DFT results

[SevenNet-l3i5 (machine-learned potential)] Sr₂GeReO₆ (space group P3̄m1, #164) (remark: not the ground state; without LO-TO splitting): highest-frequency Γ mode without LO–TO splitting = 631 1/cm
[DFT-PBEsol] InGaSTe (space group Pmn21), -1.5% uniaxial strain along [100]: lattice constant a = 4.015 angstrom, lattice parameter b = 10.64 angstrom, length of lattice vector c = 4.680 angstrom, mass density = 5.717 g/cm^3, average nearest-neighbor distance = 2.591 angstrom, d_min(Te–first shell) = 2.667 angstrom
[DFT-PBE] YMn₂Sb₂ (space group P3̄m1, #164) (remark: doubtful: it includes the strain energy of another functional's geometry): ΔH_f = -0.3 eV atom⁻¹
[DFT-PBEsol] CsBe₂BO₃F₂ (space group R32, #155): lattice constant a = 4.466 angstrom, length of lattice vector c = 21.18 angstrom, mass density = 3.374 g/cm^3, average nearest-neighbor distance = 1.625 angstrom [measured: a = 4.439, c = 21.125 Å (single crystal)]
[DFT-r2SCAN] Pt₂LaZn (space group P4/mmm, #123) (remark: without LO-TO splitting): highest-frequency Γ mode without LO–TO splitting = 166 1/cm
[DFT-PBE] VWO₅ (space group I4mm, #107), at 9 GPa: calculated energy gap = 0.0 eV
[PBE+D3] CdSnN₂ (space group P4̄m2, #115): bulk modulus B = 111 GPa
[GFN1-xTB (tight binding)] GaAl2P3 (space group I-4m2): Voigt–Reuss–Hill shear modulus = 36.98 GPa, VRH-averaged elastic modulus E = 93.69 GPa, second-order elastic constant C11 = 123.4 GPa, second-order elastic constant C12 = 28.12 GPa, second-order elastic constant C13 = 49.89 GPa, second-order elastic constant C33 = 99.61 GPa
[DFT-PBE] cubic perovskite BaTiO₃, +2% uniaxial strain along [111], other dimensions held: m_e* = 0.60 m0 [measured: unstrained BaTiO3 (P4mm): electron mass = 6.5 m_e]
[DFT-r2SCAN] ordered AlP₀.₂As₀.₄Sb₀.₄ (space group Cm, #8), -1.2% uniaxial strain along [001]: hole conductivity effective mass (directional harmonic mean) = 0.345 m0
[PET-OMat-S+D3(BJ) (machine-learned potential)] BiSbSTe₂ (space group R3m, #160): frequency of the lowest Γ-point optical mode (negative values denote imaginary frequencies) = 41.72 1/cm
[DFT-PBE] rock salt TiC: mean atomic volume = 10 Å³ per atom [measured: volume = 10.13 Å³/atom (diffraction)]